DFT results

* CrPO4F (C2/c), Cl substituting for O (site 1 of 2), 1 in 16: r²SCAN+rVV10 calculated max. energy gap near E_F 1.548 eV, calculated ε(lowest unoccupied) − ε(highest occupied) 0.000 eV
* ordered In2.5Ga0.5F4 (I-4): DD-r²SCANH calculated max. energy gap near E_F 3.850 eV, calculated ε(lowest unoccupied) − ε(highest occupied) 3.850 eV
* CaIn2O4 (calcium indate) (Cmcm), neutral O monovacancy (V_O) (next to 2 Ca and 3 In), 28-atom cell: r2SCAN meta-GGA calculated max. energy gap near E_F 1.069 eV, calculated ε(lowest unoccupied) − ε(highest occupied) 1.068 eV; vs measured: undoped CaIn2O4 (Pnma): band gap 3.2 eV (powder, approximate, RuO2-loaded photocatalyst)
* IrCs3O4 (I4/mmm), O-site Cl (Cl_O), 1 in 16: HISS calculated max. energy gap near E_F 1.864 eV, calculated ε(lowest unoccupied) − ε(highest occupied) 1.864 eV, net magnetic moment of the simulation cell (spin only) 7 Bohr magnetons, largest single-site spin moment (m_max) 0.858 Bohr magnetons
* GaCrMgS4 (Imma), neutral Mg monovacancy (V_Mg), 28-atom cell: r²SCAN+rVV10 calculated max. energy gap near E_F 0.683 eV, calculated ε(lowest unoccupied) − ε(highest occupied) 0.000 eV
* Ga2B3N5 (Cm), Ga-site Al (Al_Ga) (site 1 of 2), 1 in 6: evGW0@PBEsol calculated max. energy gap near E_F 4.180 eV, calculated ε(lowest unoccupied) − ε(highest occupied) 4.180 eV
* InCa3N3 (P63/m), neutral interstitial H atom (H_i), 28-atom cell: HSE06 hybrid DFT calculated max. energy gap near E_F 0.646 eV, calculated ε(lowest unoccupied) − ε(highest occupied) 0.086 eV, net magnetic moment of the simulation cell (spin only) 1 Bohr magnetons, largest single-site spin moment (m_max) 0.049 Bohr magnetons
* chalcopyrite copper gallium telluride (I-42d), Cu-site Li (Li_Cu), 1 in 8: HSE06 hybrid DFT calculated max. energy gap near E_F 1.405 eV, calculated ε(lowest unoccupied) − ε(highest occupied) 1.405 eV; vs measured: undoped CuGaTe2 (chalcopyrite, I-42d): band gap 1.23 eV
* ordered Cd0.8Zn0.2O (R3m), Zn-site Cu (Cu_Zn), 1 in 4: HISS calculated max. energy gap near E_F 1.901 eV, calculated ε(lowest unoccupied) − ε(highest occupied) 1.901 eV, net magnetic moment of the simulation cell (spin only) 1 Bohr magnetons, largest single-site spin moment (m_max) 0.785 Bohr magnetons; vs measured: Cd0.8Zn0.2O (alloy, Fm-3m): optical gap 2.52 eV (film, Optical gap)
* Tl9GdTe6 (I4/m): MS-PBEl calculated max. energy gap near E_F 0.300 eV, calculated ε(lowest unoccupied) − ε(highest occupied) 0.300 eV
* BiVO4 (bismuth vanadate) (Pnna), neutral O interstitial (O_i), 48-atom cell: CAM-B3LYP calculated max. energy gap near E_F 5.834 eV, calculated ε(lowest unoccupied) − ε(highest occupied) 5.834 eV
* ScZrTaO6 (P42nm), neutral Zr-on-Ta antisite, 36-atom cell: HSE06 hybrid DFT calculated max. energy gap near E_F 4.835 eV, calculated ε(lowest unoccupied) − ε(highest occupied) 0.000 eV
* Cd3BeTe4 (P-43m), Te-site S (S_Te), 1 in 16: HSE06 hybrid DFT calculated max. energy gap near E_F 1.952 eV, calculated ε(lowest unoccupied) − ε(highest occupied) 1.952 eV
* MgTe (magnesium telluride) (Imm2), under +0.5% of biaxial strain in the (110) plane: DFT (PBEsol) calculated max. energy gap near E_F 2.287 eV, calculated ε(lowest unoccupied) − ε(highest occupied) 2.287 eV; vs measured: unstrained MgTe (phase not stated): band gap 3.49 eV
* Sr3BSbO3 (P63/mmc): HSE06 hybrid DFT calculated max. energy gap near E_F 2.913 eV, calculated ε(lowest unoccupied) − ε(highest occupied) 2.913 eV
* CuSiF6 (copper(II) hexafluorosilicate) (P-1), F-site O (O_F) (site 1 of 3), 16.7% O: mBJ calculated max. energy gap near E_F 3.598 eV, calculated ε(lowest unoccupied) − ε(highest occupied) 3.598 eV
* GaIn7P4As4 (Pmm2), neutral interstitial O atom (O_i), 32-atom cell: HSE06 hybrid DFT calculated max. energy gap near E_F 0.976 eV, calculated ε(lowest unoccupied) − ε(highest occupied) 0.976 eV
* beta-magnesium molybdate (C2/m), Mg-site Sn (Sn_Mg) (site 2 of 2), 1 in 8: DFT (PBEsol) calculated max. energy gap near E_F 2.384 eV, calculated ε(lowest unoccupied) − ε(highest occupied) 2.384 eV; vs measured: MgMoO4 (C2/m): optical gap 4.97 eV (the energy at which the edge's Urbach tails converge, from 100 to 500 K, by optical absorption, on a single crystal)
* ZrS3 (P21/m), Al substituting for S (site 2 of 3), 1 in 36: rVV10 calculated max. energy gap near E_F 0.635 eV, calculated ε(lowest unoccupied) − ε(highest occupied) 0.000 eV; vs measured: undoped ZrS3 (monoclinic, P21/m): optical gap 2.17 eV (single crystal, optical transmission)
* PbZrO3 (lead zirconate) (Imma), Pb-site Au (Au_Pb), 1 in 8: r²SCAN+rVV10 (remark: doubtful: the moment doesn't fit the electron count, so bands are partly filled on this k-mesh) calculated max. energy gap near E_F 2.557 eV, calculated ε(lowest unoccupied) − ε(highest occupied) 0.000 eV
* CdPbSrO2Cl2 (Cm): DFT (PBEsol) calculated max. energy gap near E_F 2.842 eV, calculated ε(lowest unoccupied) − ε(highest occupied) 2.842 eV
* ZrTl4Te4 (C2/m), neutral Te monovacancy (V_Te) (next to 4 Tl and 2 Zr), 27-atom cell: HSE06 hybrid DFT calculated max. energy gap near E_F 0.946 eV, calculated ε(lowest unoccupied) − ε(highest occupied) 0.291 eV
* hexagonal cadmium sulfide, Cd-site Ti (Ti_Cd), 5.56% Ti: DFT (PBEsol) (remark: doubtful: the moment doesn't fit the electron count, so bands are partly filled on this k-mesh) calculated max. energy gap near E_F 1.271 eV, calculated ε(lowest unoccupied) − ε(highest occupied) 0.000 eV; vs measured: undoped CdS (P63mc): band gap 2.4 eV (bulk)
* Mg2C3 (Pnnm), Re substituting for Mg, 1 in 16: DD-RSH-CAM calculated max. energy gap near E_F 1.280 eV, calculated ε(lowest unoccupied) − ε(highest occupied) 1.280 eV, net magnetic moment of the simulation cell (spin only) 1 Bohr magnetons, largest single-site spin moment (m_max) 0.445 Bohr magnetons